Calculations on InAlTe3 (space group Cc) with r²SCAN+rVV10 yield a net moment of 0.00 μB/atom. With G0W0@r²SCAN, we obtain for B2 C2 Ca1 (space group I4/mcm) a calculated least direct gap by G0W0 with spin-orbit coupling of 1.62 eV and a calculated excess of the least direct gap over the band gap by G0W0 with spin-orbit coupling of 0.63 eV. With DFT-HSE06, we obtain for Sr3MoO6 (space group R-3) a volume of 15.8 Å³/atom. With DFT-r2SCAN, we obtain for Al7 Cu2 Y3 (011̄8) (space group R3̄m) a work function of 3.94 eV. With Boltzmann equation in r²SCAN+U+rVV10, we obtain for Sc1 Te2 (space group Immm) (remark: without scattering by electrons; metallic, and in good metals electrons carry most of the heat; the lattice part leaves out scattering by electrons, so may be too high) an electronic thermal conductivity by Wiedemann Franz at 300 K (r2SCAN) of 18.00 W/(m K), a lattice thermal conductivity in its worst direction at 300 K by the Boltzmann equation in r2SCAN+U of 2.51 W/(m K), a ratio of the best direction's lattice thermal conductivity to the worst's at 300 K by the Boltzmann equation in r2SCAN+U of 1.27 and a mean lattice thermal conductivity in r2SCAN+U with dispersion forces at 300 K of 2.7 W/(m K). With DFT-r2SCAN, we obtain for Al2 Fe3 Ge1 (space group P3̄m1) a bulk modulus of 115 GPa. With r²SCAN+rVV10, we obtain for Cu2 Ga2 Se1 Te3 (space group C2) a density of 5.93 g/cm³, an energy above competing phases of 12 meV/atom and a cohesive energy of 3.44 eV/atom. With HSE06+D3, we obtain for La2 S2 Te1 (space group P3̄m1) an energy of formation of -2.33 eV/atom. Calculations on Mo2 O9 Sb1 Y1 (space group C2/c) with an optimally tuned hybrid (PBE-based, with a spin-orbit correction) yield a calculated excess of the least direct gap over the band gap, by the optimally tuned hybrid of 0.04 eV. Calculations on A15 Mo₃Ge with isotropic Eliashberg theory in PBEsol yield a superconducting temperature by isotropic Eliashberg theory of 1.1 K. When it is measured, the superconducting temperature is 1.43 K. With DFT-r2SCAN, we obtain for TlSe-type thallium indium sulfide a calculated band gap of 1.24 eV. In the lab, TlInS2 (C2/c) shows a band gap of 2.2 eV (indirect). With PBEsol, with HSE06's band energies, we obtain for chalcopyrite BeSnAs2 (space group I-42d) an acoustic phonons' share of the holes' resistance, to the nearest 5% of 5 %, a momentum relaxation time of holes of 140 fs, a hole mobility along c, where the crystal is tetragonal, trigonal or hexagonal of 530 cm²/(V s), a hole mobility from full matrix elements, along the best axis of 810 cm²/(V s), a size of the Seebeck coefficient with 10¹⁸ holes per cm³, by that model of 320 μV/K and a holes' density-of-states mass on HSE06's bands of 0.30 mₑ.